{"formula": "LaAlO3", "sg": "C2/m", "xc": "DFT (PBE)", "energy of formation [eV/atom]": -2.95, "measured": "LaAlO3 (perovskite, R-3c): formation enthalpy -1801.6 kJ/mol (298 K)"}
{"formula": "tetragonal YPdInO4", "sg": "I4mm, No. 107", "case": "constrained to the LaPdInO4 lattice", "xc": "DFT (PBE)", "remark": "doubtful: the gap is so narrow that the bands may be crossed or inverted", "calculated band gap [eV]": 0.06}
{"formula": "rhombohedral Cu2F3", "sg": "R-3c, No. 167", "xc": "SevenNet-l3i5 (machine-learned potential)", "energy of formation [eV/atom]": -1.37}
{"formula": "orthorhombic ScSn2TaO6", "sg": "Amm2, No. 38", "xc": "MACE-MPA-0 (machine-learned potential)", "shear modulus (Hill average) [GPa]": 30.74, "Young's modulus (Hill average) [GPa]": 82.88, "Poisson's ratio (Hill average)": 0.348, "longitudinal speed of sound in a polycrystal [km/s]": 4.540, "transverse speed of sound in a polycrystal [km/s]": 2.191, "elastic Debye temperature [K]": 300.6}
{"formula": "tetragonal V2S5", "sg": "I4/mmm, No. 139", "xc": "r2SCAN meta-GGA", "density [g/cm³]": 2.153, "mean distance to the nearest neighbour [Å]": 2.194, "lattice constant a [Å]": 6.111, "lattice constant c [Å]": 10.83, "mean distance from the S site to its 2 nearest neighbours [Å]": 2.215, "measured": "V2S5 (phase not stated): density 3 g/cm³ (288 to 298 K)"}
{"formula": "Cd4Al6O12S", "sg": "I-43m", "xc": "SevenNet-l3i5+D3(BJ) (machine-learned potential)", "shear modulus (Hill average) [GPa]": 31.87, "Young's modulus (Hill average) [GPa]": 86.52, "elastic constant C11 [GPa]": 135.9, "elastic constant C12 [GPa]": 83.70, "elastic constant C44 [GPa]": 36.43, "Poisson's ratio (Hill average)": 0.357}
{"formula": "B2 MgY", "xc": "DFT (PBEsol)", "remark": "without LO-TO splitting", "top optical phonon [cm-1]": 229}
{"formula": "BaZrO3", "sg": "I4/mcm", "case": "-1% uniaxial strain along [001]", "xc": "SevenNet-0 (machine-learned potential)", "remark": "doubtful", "energy relative to the unstrained cell [meV/atom]": 1.196, "uniaxial stress, positive in tension [GPa]": -2.545}
{"formula": "monoclinic LiGaS2", "sg": "Cm, No. 8", "xc": "DFT-LDA", "remark": "doubtful: it includes the strain energy of another functional's geometry", "energy relative to the Pmn21 order [meV/atom]": 27.96}
{"formula": "monoclinic CoPt2NiSi4", "sg": "Pm, No. 6", "xc": "DFT (PBEsol)", "volume [Å³/atom]": 13.2}
{"formula": "trigonal Ni2NCl", "sg": "P3m1, No. 156", "xc": "RPBE", "density of states within about 0.2 eV of the Fermi level [states/eV per atom]": 0.933, "mean Fermi velocity [10⁵ m/s]": 2.088}
{"formula": "tetragonal AuI", "sg": "P4_2/ncm, No. 138", "case": "(001) in-plane biaxial strain of +4.5%", "xc": "PBE+D3(BJ)", "strain normal to the (001) plane [%]": -4.833}
{"formula": "hexagonal AgAl4", "sg": "P-6m2, No. 187", "xc": "DFT (PBE)", "density of states within about 0.2 eV of the Fermi level [states/eV per atom]": 0.366}
{"formula": "cubic ordered IrIn1.25Ga0.75", "sg": "P-43m, No. 215", "xc": "MACE-MPA-0 (machine-learned potential)", "energy of formation [eV/atom]": -0.19}
{"formula": "wurtzite ZnS", "sg": "P6_3mc, No. 186", "xc": "PET-OMAD-S (machine-learned potential)", "shear modulus (Hill average) [GPa]": 35.04, "Young's modulus (Hill average) [GPa]": 91.02, "elastic constant C11 [GPa]": 125.5, "elastic constant C12 [GPa]": 56.33, "elastic constant C13 [GPa]": 42.44, "elastic constant C33 [GPa]": 145.3, "measured": "shear modulus 33.3 GPa (single crystal), Young's modulus 87.3 GPa (single crystal), C11 131.2 GPa, C12 60 GPa (single crystal, ultrasonic), C13 50.9 GPa, C33 140 GPa (single crystal, ultrasonic)"}
{"formula": "tetradymite-type Sb2SeTe2", "sg": "R-3m", "case": "-0.8% biaxial strain in the (0001) plane", "xc": "vdW-DF-C09", "remark": "without LO-TO splitting", "top optical phonon [cm-1]": 188, "measured": "unstrained Sb2SeTe2 (rhombohedral tetradymite-type, R-3m): highest zone-centre phonon 168 cm⁻¹ (300 K, polarised micro-Raman)"}